Formula  Space group  Functional  Shear elastic modulus [GPa]  Young's modulus [GPa]  Poisson's ratio  Mass per unit volume [g/cc]  K [GPa]  Universal anisotropy index A^U  lab value
AlAsO4  C2221  r2SCAN  25.4  48.8  -0.04  3.03  15.0  1.3  AlAsO4 (low-quartz type, P3121): bulk modulus 36 GPa (single crystal, single-crystal X-ray diffraction in diamond-anvil cell); AlAsO4 (trigonal, P3121): density 3.25 g/cm³ (298 K)